First-principles data

Crystal	Symmetry	Case	Theory	Remark	Calculated electronic band gap [eV]	experimental value
Cu$_{2}$MgS$_{4}$Sn	I$\bar{4}$, No. 82	-	DFT-r2SCAN	-	0.67	Cu2MgS4Sn (I-4): band gap 1.55 eV (film, optical absorption)
CdTe$_{5}$Zn$_{4}$	P3m1, No. 156	under biaxial strain of +2% in the (0001) plane	DFT-r2SCAN	-	1.39	-
CdSeTeZn	P3m1, No. 156	under biaxial strain of -1.5% in the (0001) plane	DFT (LDA)	doubtful: the result may owe much to the strain of another method's geometry	0.00	-
K$_{4}$O$_{6}$SSe	P3m1, No. 156	-	DFT-HSE06	-	5.76	-
FeNi$_{4}$Pd	F$\bar{4}$3m, No. 216	-	DFT-HSE06	-	0.00	-
AsO$_{4}$Tl$_{3}$	P6$_{3}$, No. 173	-	DFT (LDA)	-	2.34	-
BiCdIS$_{2}$	C2/m, No. 12	-	DD-r²SCANH	-	2.56	-
CsK$_{2}$O$_{8}$P$_{2}$Sc	P$\bar{3}$m1, No. 164	+1.2% uniaxial strain parallel to [11$\bar{2}$0]	DFT-PBEsol	-	4.16	-
HfN$_{2}$Sc	P4/mmm, No. 123	-	DFT-HSE06	-	0.00	-
BaO$_{6}$SSe	R3, No. 146	-	optPBE-vdW	-	3.09	-
MgZnO2	P4/mmm	1 + 1 superlattice	evGW@r²SCAN	-	4.70	Mg0.5Zn0.5O (alloy): band gap 4.5 eV (film)
Pd2B	C2/m	-	DFT-HSE06	-	0.00	-
Nb$_{5}$S$_{6}$Ta	P$\bar{3}$1m, No. 162	under biaxial strain of +3% in the (0001) plane	DFT-r2SCAN	-	0.00	-
CdSe$_{2}$Te$_{6}$Zn$_{7}$	Pmm2, No. 25	under biaxial strain of -1.6% in the (010) plane	HSEsol	-	1.75	-
Ba$_{2}$O$_{6}$YZr	C2/m, No. 12	under biaxial strain of -2.4% in the (001) plane	DFT-HSE06	-	0.00	-
AlN	P4$_{2}$/mnm, No. 136	+3% uniaxial deformation along [110], cell otherwise fixed	DFT-r2SCAN	-	4.29	unstrained AlN (wurtzite, P63mc): band gap 6.2 eV (298 K)